| compound | space group | case | method | remark | result | measured |
|---|---|---|---|---|---|---|
| Mo2W | #2 | (010) in-plane biaxial strain of -1.5% | PET-MAD-S 1.6 (machine-learned potential) | - | energy relative to the unstrained cell 8.506 meV/atom; mean in-plane stress, positive in tension -5.726 GPa | - |
| LaNbO4 | P2/c | on the lattice of LuNbO4 | DFT-r2SCAN | - | theoretical smallest direct gap 4.297 eV | LaNbO4 (C2/c): optical gap = 4.35 eV (from a fit that allows for excitons, at an unstated temperature, by diffuse reflectance, on a powder) |
| PtTiS2Se2 | #164 | - | BEEF-vdW | doubtful: it relaxed to a cell whose proportions differ from the given one's by over 8% | volume 22.9 Å³ per atom | - |
| ordered Zr0.5Ti1.5N | #38 | - | DFT-r2SCAN | - | lowest optical phonon at the zone centre (negative if imaginary) 71.54 cm⁻¹ | - |
| Cs2TiBr4Cl2 | I4/mmm | - | DFT-PBEsol | - | volume 32.2 Å³ per atom | - |
| Ba2AuSb | Fm-3m | - | M06-HF | - | theoretical band gap 4.89 eV | - |
| GaPd3Ba2 | #25 | constrained to the Ba2Au3Ga lattice | DFT-r2SCAN | - | density of states within about 0.2 eV of the Fermi level 0.443 states/eV per atom | - |
| RhMgBa2 | #160 | - | DFT-PBEsol | - | volume 37.7 Å³ per atom | - |